DFT results

At the BLYP level, rock-salt hafnium nitride shows a mean atomic volume of 12.1 Å³ per atom. Measurements on HfN (Fm-3m) find a volume of 11.53 Å³/atom (diffraction).
At the RPBE level, ZnCdSn4O6 in Cm shows a calculated band-gap energy of 1.05 eV.
At the DFT-PBEsol level, MgZnTe2 in P3m1 (ε_biax = -1.6% in the (0001) plane) shows a lowest q = 0 optical phonon frequency ν_opt (minus sign if imaginary) of 37.90 cm-1 and an orientationally averaged electronic relative permittivity ε_r,∞ of 7.215.
According to DFT-PBE, Zr2PtNiSi4 in Pm (+2% biaxial strain in the (001) plane, other dimensions held) has an average DOS within approximately ±0.2 eV of the Fermi level of 0.320 states/eV per atom, an energy relative to the unstrained structure of 12.36 meV per atom and a mean in-plane stress (negative in compression) of 6.162 GPa.
At the PBE+D3(BJ) level, Mo4Se5Te3 in Pm (-1.5% biaxial strain in the (001) plane) shows a lattice parameter along the a axis of 5.721 Å, a b-axis lattice constant of 3.310 Å, a cell length c of 13.32 Å, a ρ of 7.646 g cm⁻³, a ⟨d_NN⟩ of 2.566 Å and a min. Mo–1NN distance of 2.517 Å.
At the DFT-PBE level, lead metaantimonate in R3 (remark: without LO-TO splitting) shows a top zone-centre optical mode of 609 cm-1.
According to DFT-PBEsol, barium ditelluride in I4/mcm (ε_biax = -1% in the (001) plane) has a lowest q = 0 optical phonon frequency ν_opt (minus sign if imaginary) of -35.52 cm-1.
According to PW91, SnSiO4 in P2 (remark: doubtful: it includes the strain energy of another functional's geometry) has a formation energy from the elements of -2.12 eV/atom.
At the PET-OMat-S (machine-learned potential) level, YMnGa in P4/nmm shows a bulk elastic modulus of 63 GPa.
At the DFT (LDA) level, TiSn3S4Se4 in P3m1 (ε_biax = +1.5% in the (0001) plane, all other strains zero) (remark: doubtful: the gap is so narrow that the bands may be crossed or inverted) shows a calculated minimum vertical band gap of 0.317 eV.
According to DFT-PBEsol, TiGeSi2O8 in Imm2 has a formation energy from the elements of -2.56 eV/atom.
At the DFT-PBE level, LaIr2 in Fd-3m (-4.5% biaxial strain in the (001) plane) shows a mean atomic volume of 18.6 Å³ per atom. Measurements on unstrained LaIr2 (Fd-3m) find a volume of 18.92 Å³/atom (diffraction).
At the DFT-PBE level, CsCl-type MgSc shows a bulk elastic modulus of 50 GPa.
At the DFT-PBEsol level, tetragonal rutile tin dioxide (ε_biax = +2% in the (001) plane, all other strains zero) shows a ⟨d_NN⟩ of 2.080 Å, a min. O–1NN distance of 2.080 Å and a longest O bond length in the first coordination shell of 2.109 Å.
At the DFT (LDA) level, a 2D sheet of WSeTe shows an ionization potential (IP) of 5.05 eV.
At the DFT-PBEsol level, CdZnS2 in P3m1 shows a lowest q = 0 optical phonon frequency ν_opt (minus sign if imaginary) of 56.55 cm-1.
According to DFT (LDA), Co3NiSi8 in Cmmm (ε_biax = +0.5% in the (001) plane) has an average DOS within approximately ±0.4 eV of the Fermi level of 0.266 states/eV per atom, an energy relative to the unstrained structure of 0.562 meV per atom and a mean in-plane stress (negative in compression) of 1.671 GPa.
At the DFT (LDA) level, PbGeC2 in P-4m2 (cell parameters taken from PbSiC2) (remark: without LO-TO splitting) shows a top zone-centre optical mode of 712 cm-1.
According to DFT (r2SCAN), Sr3HfTi2O9 in P4/mmm (at 5 GPa) has a hole conductivity effective mass (directional harmonic mean) of 1.238 m0.
At the DFT (r2SCAN) level, a 2D sheet of CdTeMoO6 (+3% in-plane uniaxial strain perpendicular to the shortest lattice vector) shows a CBM depth below vacuum of 4.79 eV.
According to PBE0@PBE, tetragonal lead(II) oxide has a calculated band-gap energy of 2.70 eV. When PbO (P4/nmm) is measured, the band gap is 1.9 eV (tetragonal, indirect).
At the MACE-MPA-0 (machine-learned potential) level, SiZrCrN3 in P3m1 shows a C44 of 114.0 GPa, a highest zone-center phonon frequency of the computed cell of 626.1 cm-1, a Poisson's ratio (Voigt–Reuss–Hill average) of 0.311, an aggregate compressional wave velocity V_P of 6.993 km s⁻¹, a speed of sound (shear waves, polycrystal) of 3.662 km s⁻¹ and a Debye temperature (elastic) of 574.4 K.
According to PET-MAD-S 1.6 (machine-learned potential), platinum silicide in P213 has a mean atomic volume of 14.9 Å³ per atom. When PtSi (Pnma) is measured, the volume is 14.95 Å³/atom (diffraction).
According to rSCAN, NaCl-type thallium bromide has a bulk elastic modulus of 20 GPa. As measured, TlBr (Pm-3m) has a bulk modulus of 22.5 GPa (298 K, adiabatic).
According to DFT-PBEsol, MnFePtNi5 in P4/mmm (ε_biax = -0.5% in the (100) plane) has a cell length c of 7.077 Å, a ρ of 10.89 g cm⁻³, a ⟨d_NN⟩ of 2.496 Å, a min. Ni–1NN distance of 2.479 Å, a longest Ni bond length in the first coordination shell of 2.565 Å and an out-of-plane strain normal to (100) of 0.565 %.
At the DFT-PBE level, hcp ruthenium in P63/mmc (ε_biax = +1.5% in the (10-10) plane) (remark: doubtful) shows an energy relative to the unstrained structure of 11.66 meV per atom.
According to DFT (LDA), hafnium disulfide in P21/c has a calculated band-gap energy of 0.54 eV. When HfS2 (hexagonal) is measured, the band gap is 2.0 eV (indirect).
At the PBE+D3(BJ) level, Ta3NbS8 in Pmm2 shows a longest Ta bond length in the first coordination shell of 2.474 Å.
At the DFT (r2SCAN) level, FeSbS2Te2 in P-6m2 shows a total magnetic moment per atom of 0.32 Bohr magnetons per atom.
At the DFT (LDA) level, ScYAl2N4 in P2/m (ε_biax = -4.5% in the (010) plane) shows a calculated minimum vertical band gap of 0.312 eV.
According to DFT-PBE, HfNbTiN3 in P3m1 (remark: doubtful: it includes the strain energy of another functional's geometry) has a formation energy from the elements of -1.44 eV/atom.
At the DFT-PBE level, In2AsSb in P3m1 (ε_biax = +2% in the (0001) plane) shows a lowest q = 0 optical phonon frequency ν_opt (minus sign if imaginary) of 32.85 cm-1.